Computed values

crystal; space group; system; theory; remark; result; measured
C2H8ClN5O; P-1; at 2 GPa; r2SCAN+rVV10; -; atomic volume 8 A^3/atom; C2H8ClN5O (P-1) at ambient pressure: volume = 9.67 Å³/atom (120 K, diffraction)
orthorhombic beryllium silicon nitride; -; (001)-plane biaxial strain: +1.5%; hybrid DFT (HSE06); -; atomic volume 8 A^3/atom; unstrained BeSiN2 (Pna21): volume = 8.36 Å³/atom (diffraction)
ordered Mg₀.₂₅Zn₀.₇₅S₀.₇₅Te₀.₂₅; R3m, #160; -; DFT (r2SCAN); -; m_e* 0.18 m_e; -
PtInSi; P4/nmm, #129; under uniaxial strain of +1.5% in the [110] direction; MACE-MPA-0 (machine-learned potential); -; atomic volume 19 A^3/atom; -
Ge₃S₄Te₂; P3̄m1, #164; -; r2SCAN+rVV10; -; atomic volume 22 A^3/atom; -
V₂TeSe₆; P3̄1m, #162; -; BEEF-vdW; -; formation enthalpy -0.4 eV/atom; -
YGe2; C2/m; -; DFT-PBEsol; -; "DOS within ~0.2 eV of E_F 0.383 states/eV per atom; E − E(AlB₂-type) -32.93 meV/atom"; -
ordered Cd₀.₅Zn₀.₅S₀.₂₅Te₀.₇₅; R3m, #160; constrained to the Hg₂Zn₂STe₃ lattice; HLE17; -; theoretical smallest direct gap 0.839 eV; -
H2CdF4; C2/m; -; DFT-PBEsol; -; m_e* 0.49 m_e; -
Al₃Mo₂Cu; P4/mmm, #123; -; PBEsol+SOC; -; DOS within ~0.2 eV of E_F 0.546 states/eV per atom; -
Sc3InN4; Pm-3m; +1% biaxial strain in the (001) plane; DFT-PBEsol; doubtful; total (electronic + ionic) dielectric constant 76; -
ordered Ba₀.₅Sr₀.₅In₂O₄; Pm, #6; at 4 GPa; GLLB-SC; -; theoretical energy band gap 4.4 eV; -
C₅N₄; R3c, #161; +4.5% [11̄00]/[112̄0] shear strain; r2SCAN+D3(BJ); -; theoretical energy band gap 6.0 eV; -
InMnVF₆; P312, #149; -3.6% uniaxial deformation along [112̄0], cell otherwise fixed; evGW0@r2SCAN; -; theoretical energy band gap 4.5 eV; -
Co2HfSi2; I4/mmm; +3% uniaxial strain along [110], other dimensions held; DFT (r2SCAN); -; "DOS within ~0.2 eV of E_F 0.505 states/eV per atom; uniaxial stress σ (positive in tension) 10.10 GPa"; -
Pb2ZrO4; I4/mmm; -; DFT (r2SCAN); doubtful; m_h* (harmonic average over directions) 0.557 m_e; -
AgCu₂GaTe₄; Pmm2, #25; -; hybrid DFT (HSE06); doubtful: it includes the strain energy of another functional's geometry; energy relative to the I4̄2m ordering 7.543 meV/atom; -
SrFeN₂; Cmce, #64; (100)-plane biaxial strain: +1.5%; DFT-PBEsol; -; "DOS within ~0.4 eV of E_F 0.623 states/eV per atom; strain energy 3.703 meV/atom; average in-plane stress (tensile positive) 3.038 GPa"; -
Au₄Ag₂Li₃; C2/m, #12; -; PET-OMat-S (machine-learned potential); -; frequency of the lowest Γ-point optical mode (negative values denote imaginary frequencies) 55.09 cm^-1; -
ZrNi₂Sn; P6₃/mmc, #194; -; SevenNet-l3i5 (machine-learned potential); -; "elastic constant C44 35.11 GPa; isotropic Poisson ratio (VRH) 0.385; longitudinal wave velocity of the polycrystalline aggregate 4.548 km s⁻¹; polycrystalline transverse sound velocity 1.971 km s⁻¹; Debye characteristic temperature from elastic data 261.5 K"; ZrNi2Sn (Heusler, Fm-3m): Debye temperature = 318 K
Gd₂Mn₂O₇; C2/m, #12; under uniaxial strain of -2.4% in the [100] direction; DFT-PBEsol; -; "maximum first-shell bond length around gadolinium 2.312 Å; average lateral strain 1.254 %"; -
Au₂AgSn; P4/mmm, #123; -; DFT-PBEsol; -; frequency of the lowest Γ-point optical mode (negative values denote imaginary frequencies) 59.90 cm^-1; -
Ge2SeTe; R3m; R3m order with 55% unlike pairs; r2SCAN+rVV10; -; "volumetric mass density 5.407 g/cc; average nearest-neighbor distance ⟨d_NN⟩ 2.646 Å; lattice parameter along the a axis 7.838 Å; c-axis lattice parameter 24.37 Å"; -
MnCo₂Pd; P3m1, #156; -; DFT-PBEsol; -; atomic volume 12 A^3/atom; -
Fe₂Co; Cmcm, #63; -; hybrid DFT (HSE06); -; theoretical energy band gap 0.0 eV; -
ordered Cd₀.₆Hg₀.₄Te; Imm2, #44; -; DFT (r2SCAN); -; bulk modulus K 40 GPa; -
Fe₂NiPt; P4/mmm, #123; -; DFT-PBEsol; -; "lattice parameter along the a axis 3.633 Å; c-axis lattice parameter 3.679 Å; volumetric mass density 12.50 g/cc; average nearest-neighbor distance ⟨d_NN⟩ 2.569 Å"; -
HfMn₂Ni₉; P4/mmm, #123; -; PET-OMat-S (machine-learned potential); -; formation enthalpy -0.2 eV/atom; -
Ca₂PtRhSi₂; P2₁/m, #11; (001)-plane biaxial strain: -0.75%; DFT (r2SCAN); -; atomic volume 20 A^3/atom; -
zinc-blende aluminium nitride; -; at 12 GPa; hybrid DFT (HSE06); -; atomic volume 10 A^3/atom; AlN (P63mc) at ambient pressure: volume = 10.43 Å³/atom (diffraction)
3C-metallic silver; -; (110)-plane biaxial strain: +1.5%; hybrid DFT (HSE06); -; atomic volume 18 A^3/atom; unstrained Ag (Fm-3m): volume = 17.05 Å³/atom (293 K, diffraction)
ScSb₃Se₄Te₂; -; isolated sheet, uniaxial strain of +1% in the sheet plane, transverse to the shortest primitive vector; DFT-PBEsol; doubtful; ionization potential (IP) 5.6 eV; -